First-principles data

Task: estimate the HSE03 result for ordered Sn0.5Ge0.125Si0.375 (space group No. 25).
Answer: volume 27.5 Å³/atom

Task: estimate the PBEsol result for InCu2Mg3 (space group No. 123) ((001) plane strained biaxially by -0.75%).
Answer: volume 17.4 Å³/atom

Task: estimate the r2SCAN result for ordered BaCaSi0.5Ge0.5Te4 (space group No. 6).
Answer: volume 35.7 Å³/atom

Q: What does AM05 give for GaAsS4 (space group No. 82) (pressure: 4.5 GPa)?
A: The volume is 20.4 Å³/atom.

Q: What does PET-OMat-S (machine-learned potential) give for YGd3O (space group No. 221) (pressure: 0.5 GPa)?
A: The volume is 24.7 Å³/atom.

Q: What does HSE06 give for GaV4CdC2 (space group No. 187)?
A: The volume is 12.3 Å³/atom.

Task: estimate the r2SCAN+rVV10 result for SrBi2S4 (space group R-3m).
Answer: volume 26.5 Å³/atom

Q: What does PET-OMat-S (machine-learned potential) give for Fe4TiS4 (space group No. 87)?
A: The volume is 14.9 Å³/atom.

Task: estimate the HSE06 result for ordered Cd0.25Zn0.75Te (space group No. 115).
Answer: volume 30.5 Å³/atom

Task: estimate the LDA result for Rh3TiHf2 (space group No. 123).
Answer: volume 15.6 Å³/atom

Q: What does MS-B86bl give for ordered Zr2Ge0.5Si0.5 (space group No. 97) ((100) plane strained biaxially by -1.5%)?
A: The volume is 19.3 Å³/atom.

Task: estimate the HSE06 result for W5Nb3 (space group P-4m2).
Answer: volume 16.8 Å³/atom

Task: estimate the HISS result for Sn2NbTa2 (space group No. 127).
Answer: volume 19.3 Å³/atom

Task: estimate the r2SCAN result for CuYOS (space group No. 166).
Answer: volume 15.4 Å³/atom

Q: What does OFR2 give for Ge3TaC (space group No. 221)?
A: The volume is 15.2 Å³/atom.

Task: estimate the LC-ωPBE result for LiCuAl2Se4 (space group I-4).
Answer: volume 21.7 Å³/atom

Task: estimate the PET-OMat-S (machine-learned potential) result for Ga4BAs3Sb2 (space group No. 8).
Answer: volume 23.8 Å³/atom

Task: estimate the MS-PBEl result for ordered Si0.5Sn0.5 (space group No. 186) ((0001) plane strained biaxially by -2%).
Answer: volume 26.7 Å³/atom

Task: estimate the PBEsol result for BaCaBiF (space group P4/nmm).
Answer: volume 29.5 Å³/atom

Q: What does HSE06 give for RhIr3P4S4 (space group No. 146)?
A: The volume is 14.9 Å³/atom.

Q: What does HSE06 give for AuCuRb2C4 (space group No. 47) (pressure: 1 GPa)?
A: The volume is 25.3 Å³/atom.

Q: What does PBEsol give for Ga3PdSr2 (space group No. 187)?
A: The volume is 24.4 Å³/atom.

Task: estimate the HSE06 result for Zn2CaGeSi (space group No. 119).
Answer: volume 19.1 Å³/atom

Task: estimate the r2SCAN+D3(BJ)-ATM+SOC result for BaMgIn3 (space group I-4m2) (+0.5% biaxial strain in the (001) plane).
Answer: volume 29.2 Å³/atom

Q: What does PBEsol+D3 give for Sr2AsCl (space group No. 166) ((0001) plane strained biaxially by +2%)?
A: The volume is 29.9 Å³/atom.

Q: What does PBEsol give for Ga3PSb2 (space group No. 156)?
A: The volume is 25.6 Å³/atom.

Q: What does HSE06 give for Ga2Au3B (space group No. 25)?
A: The volume is 16.3 Å³/atom.

Task: estimate the MS1 result for FeV3Nb2 (space group No. 166) ((0001) plane strained biaxially by +3%).
Answer: volume 14.8 Å³/atom

Q: What does MS2 give for PtBe5 (space group No. 216) ((001) plane strained biaxially by -3.6%)?
A: The volume is 8.3 Å³/atom.

Task: estimate the PET-OMat-S (machine-learned potential) result for AlHfSi (space group No. 153).
Answer: volume 17.5 Å³/atom

Task: estimate the Hartree-Fock result for ordered ZnS0.75Te0.25 (space group No. 160).
Answer: volume 24.2 Å³/atom

Q: What does GFN1-xTB (tight binding) give for fcc platinum ((110) plane strained biaxially by +1%)?
A: The volume is 17.2 Å³/atom.
Experimentally, unstrained Pt (Fm-3m) has a volume of 15.09 Å³/atom (diffraction).